Formula & Space group & Case & Theory & Remark & top zone-centre optical mode [cm^-1] & measured \\
\hline
W$_{4}$Ni$_{3}$ & P6/mmm, No. 191 & - & PET-OMat-S (machine-learned potential) & without LO-TO splitting & 380 & - \\
L21 TaCo$_{2}$Ga & - & -1.2% biaxial strain parallel to (001) & HSE06 & without LO-TO splitting & 247 & - \\
Lu$_{2}$C$_{3}$N$_{6}$ & C2/m, No. 12 & - & PET-OMAD-S (machine-learned potential) & without LO-TO splitting & 2062 & Lu2C3N6 (R-3c): highest zone-centre phonon 2080 cm⁻¹ (infrared) \\
Pd$_{5}$AuAg$_{2}$ & P2/m, No. 10 & - & PBEsol & without LO-TO splitting & 217 & - \\
Lu2CrO6 & I-42m & - & PBEsol & without LO-TO splitting & 967 & - \\
silicon dioxide (SiO$_{2}$) & C2, No. 5 & -1.5% strain applied along the [100] axis & PBEsol & without LO-TO splitting & 1180 & unstrained SiO2 (P42/mnm): highest zone-centre phonon 966.2 cm⁻¹ (Raman) \\
NiCuSb$_{2}$ & P$\bar{3}$m1, No. 164 & - & LDA & without LO-TO splitting & 239 & - \\
TaRu$_{3}$Ge$_{2}$ & P4/mmm, No. 123 & +1.6% [001] uniaxial strain, lateral dimensions fixed & PBEsol & without LO-TO splitting & 248 & - \\
Au$_{2}$Ga$_{2}$SSe$_{3}$ & C2, No. 5 & - & r2SCAN & doubtful: this method may have relaxed the cell to another structure than the given one; without LO-TO splitting & 338 & - \\
Pb$_{2}$GaNbO$_{6}$ & P4/mmm, No. 123 & - & MACE-MPA-0 (machine-learned potential) & without LO-TO splitting & 672 & - \\
GaCl$_{2}$I & P$\bar{1}$, No. 2 & - & MACE-MPA-0+D3(BJ) (machine-learned potential) & without LO-TO splitting & 389 & - \\
ScBiS$_{3}$ & R3c, No. 161 & +1.6% strain applied along the [1$\bar{1}$00] axis & r2SCAN & without LO-TO splitting & 340 & - \\
Sn$_{3}$Si$_{5}$ & P$\bar{4}$3m, No. 215 & - & r2SCAN & without LO-TO splitting & 427 & - \\
BaAl$_{2}$ZrO$_{6}$ & P$\bar{3}$m1, No. 164 & - & PBEsol & without LO-TO splitting & 953 & - \\
BaAlAs$_{2}$O$_{8}$ & P$\bar{3}$m1, No. 164 & with the lattice vectors of BaAlP$_{2}$O$_{8}$ & MACE-MPA-0 (machine-learned potential) & without LO-TO splitting & 972 & - \\
CdMg$_{4}$S$_{4}$Se & I$\bar{4}$m2, No. 119 & -1.5% biaxial strain parallel to (110) & PBEsol & without LO-TO splitting & 391 & - \\
Ca$_{2}$YS$_{3}$ & P$\bar{3}$m1, No. 164 & - & HSE06 & without LO-TO splitting & 310 & - \\
InAl$_{2}$N$_{3}$ & Imm2, No. 44 & +1.2% biaxial strain parallel to (001) & PBEsol & without LO-TO splitting & 705 & - \\
SnGe$_{2}$Si$_{5}$ & Pmm2, No. 25 & -3.6% biaxial strain parallel to (100) & PBEsol & without LO-TO splitting & 495 & - \\
Pb$_{5}$S$_{4}$Te & R$\bar{3}$m, No. 166 & -2% biaxial strain parallel to (11$\bar{2}$0) & r2SCAN & without LO-TO splitting & 238 & - \\
MnRh$_{2}$Al$_{3}$ & P4/mmm, No. 123 & ε$_{biax}$ = +3% in the (110) plane, all other strains zero & HSE06 & doubtful: the cells may be in different spin or electronic states, so their differences needn't come from the stated change; without LO-TO splitting & 370 & - \\
NbSn$_{3}$S$_{8}$ & P$\bar{3}$m1, No. 164 & 1 GPa & HSE06+D3(BJ) & without LO-TO splitting & 361 & - \\
K$_{2}$PtSb$_{2}$ & Cmcm, No. 63 & - & r2SCAN & without LO-TO splitting & 211 & - \\
MgAu2AgAl2 & P-3m1 & - & PBEsol & without LO-TO splitting & 269 & - \\
Ba$_{4}$SrTe$_{5}$ & R$\bar{3}$m, No. 166 & - & HSE06 & without LO-TO splitting & 144 & - \\
ZrWCoSi2 & I-4m2 & - & r2SCAN & without LO-TO splitting & 511 & - \\
Au$_{3}$BiTe$_{4}$ & C2/m, No. 12 & - & r2SCAN & without LO-TO splitting & 167 & - \\
Sc$_{2}$Co$_{3}$Ga & R$\bar{3}$m, No. 166 & +1% [1$\bar{1}$00] uniaxial strain, lateral dimensions fixed & PET-OMat-S (machine-learned potential) & without LO-TO splitting & 328 & - \\
CaAg4Sb2 & R-3m & - & r2SCAN & without LO-TO splitting & 161 & - \\
CdPb₃TeSSe₂ & Amm2 & - & SevenNet-0 (machine-learned potential) & without LO-TO splitting & 136 & - \\
TlInSeBr6 & I-4 & - & PBEsol & without LO-TO splitting & 214 & - \\
Cs$_{4}$Mg$_{2}$Pb$_{2}$As$_{3}$P & Fmm2, No. 42 & - & r2SCAN & without LO-TO splitting & 223 & - \\